Crystal & Space group & System & expt. & Functional & Result \\
\hline
KScHf$_2$O$_6$ & Amm2 & - & - & PBE0 & computed band gap 5.94 eV \\
Tl$_2$LiInCl$_6$ & P$\bar{3}$m1 & - & - & MACE-MPA-0 (machine-learned potential) & lowest optical phonon at the zone centre (negative if imaginary) -40.52 cm⁻¹ \\
BiSbSeTe$_2$ & - & atomically thin sheet & - & GGA-PBE & computed smallest direct gap 0.977 eV \\
SrTiO$_3$ & R3m & - & SrTiO3 (cubic perovskite, Pm-3m): smallest direct gap = 3.75 eV & r²SCAN & computed smallest direct gap 2.695 eV \\
BaNi$_2$Sb$_2$O$_8$ & R3 & - & - & CHGNet 0.3.0 (machine-learned potential) & lowest optical phonon at the zone centre (negative if imaginary) 30.86 cm⁻¹ \\
CrTi$_3$HfN$_5$ & I4mm & - & - & PET-OMat-S (machine-learned potential) & energy of formation -1.51 eV/atom \\
NaSi$_2$N$_3$ & Cmc2$_1$ & - & volume = 10.59 Å³/atom (293 K, diffraction) & PET-OMAD-S (machine-learned potential) & volume 10.6 Å³/atom \\
LiGa2As2 & Cmmm & - & - & LDA & density 5.586 g/cm³; mean distance to the nearest neighbour 2.602 Å; lattice constant a 4.843 Å; lattice constant b 13.31 Å; lattice constant c 2.733 Å; mean distance from the Li site to its 6 nearest neighbours 2.683 Å \\